{"compound": "calcium indium sulfide", "space_group": "#97", "method": "r2SCAN", "calculated VBM–CBM gap [eV]": 2.60, "measured": "CaIn2S4 (Fd-3m): optical gap = 2.03 eV (powder, direct, hydrothermal microspheres, UV-Vis DRS Tauc plot)"}
{"compound": "BiTeS(010) surface", "space_group": "#12", "system": "thickness t = 6.4 Å", "method": "rMS-RPBEl", "calculated VBM–CBM gap [eV]": 0.00}
{"compound": "AgCuF6", "space_group": "R-3", "system": "(10-10) surface, 6.1 Å film", "method": "PBEsol", "calculated VBM–CBM gap [eV]": 0.00}
{"compound": "CoRu4Hf5(101) surface", "space_group": "#123", "system": "thickness t = 6.3 Å", "method": "HISS", "calculated VBM–CBM gap [eV]": 0.00}
{"compound": "PtZnIn", "space_group": "F-43m", "system": "(110) surface, 10.9 Å film", "method": "HSE06", "calculated VBM–CBM gap [eV]": 0.00}
{"compound": "MoTa3", "system": "slab cut parallel to the (100) plane, t_film ≈ 9 Å, surface ∥ parent {110}_cubic, outermost Mo → V", "method": "HISS", "calculated VBM–CBM gap [eV]": 0.00}
{"compound": "Al2Ga3InN6(100) surface", "space_group": "#5", "system": "thickness t = 4.8 Å", "method": "r2SCAN+D3(BJ)", "calculated VBM–CBM gap [eV]": 1.61}
{"compound": "InTi3", "system": "slab cut parallel to the (001) plane, approximately 10 Å in thickness, {10-10}-oriented in the parent hexagonal frame, gallium in place of the outermost indium", "method": "HSE06", "calculated VBM–CBM gap [eV]": 0.00}
{"compound": "TlThTe2Br(010) surface", "space_group": "#11", "system": "thickness t = 8.9 Å", "method": "r2SCAN", "calculated VBM–CBM gap [eV]": 1.85}
{"compound": "Al2Mo2Ti", "system": "slab cut parallel to the (100) plane, around 10 Å in thickness, indices relative to the ordered structure's axes, outermost Al exchanged for Co", "method": "HSE06", "calculated VBM–CBM gap [eV]": 0.00}
{"compound": "Re2Lu(10-10) surface", "space_group": "#194", "system": "thickness t = 9.2 Å", "method": "HSEsol", "calculated VBM–CBM gap [eV]": 0.00}
{"compound": "Mg4Rh8AlSi3", "space_group": "Pm-3m", "method": "HSE06", "calculated VBM–CBM gap [eV]": 0.00}
{"compound": "V2WSi6", "space_group": "C222", "system": "(001) surface, 12.7 Å film", "method": "HISS", "calculated VBM–CBM gap [eV]": 0.00}
{"compound": "PdRb2SSe", "space_group": "#36", "method": "MS-PBEl", "calculated VBM–CBM gap [eV]": 1.42}
{"compound": "Fe4Ni5", "space_group": "Immm", "system": "(010) surface, 4.4 Å film", "method": "r2SCAN", "calculated VBM–CBM gap [eV]": 0.00}
{"compound": "NiRhMg4(110) surface", "space_group": "#123", "system": "thickness t = 11.0 Å", "method": "r2SCAN", "calculated VBM–CBM gap [eV]": 0.00}
{"compound": "YAsS(010) surface", "space_group": "#62", "system": "thickness t = 7.5 Å", "method": "HISS", "calculated VBM–CBM gap [eV]": 1.16}
{"compound": "Sr10TeSSe8", "space_group": "Cmmm", "method": "r2SCAN", "calculated VBM–CBM gap [eV]": 2.59}
{"compound": "In2SiS2Se", "space_group": "P-1", "method": "LDA", "calculated VBM–CBM gap [eV]": 1.23}
{"compound": "Al4NiPtRu2(11-20) surface", "space_group": "#166", "system": "thickness t = 8.4 Å", "method": "r2SCAN", "calculated VBM–CBM gap [eV]": 0.00}
{"compound": "BeRbCl3(010) surface", "space_group": "#36", "system": "thickness t = 20.6 Å", "method": "HSE12s", "calculated VBM–CBM gap [eV]": 6.47}
{"compound": "CuNiYLa", "space_group": "#38", "method": "HSE06", "calculated VBM–CBM gap [eV]": 0.00}
{"compound": "chalcopyrite copper aluminum ditelluride", "method": "PBE0", "calculated VBM–CBM gap [eV]": 2.83, "measured": "band gap = 2.06 eV"}
{"compound": "HgSr2AsSb", "space_group": "#36", "method": "sX-LDA", "calculated VBM–CBM gap [eV]": 0.24}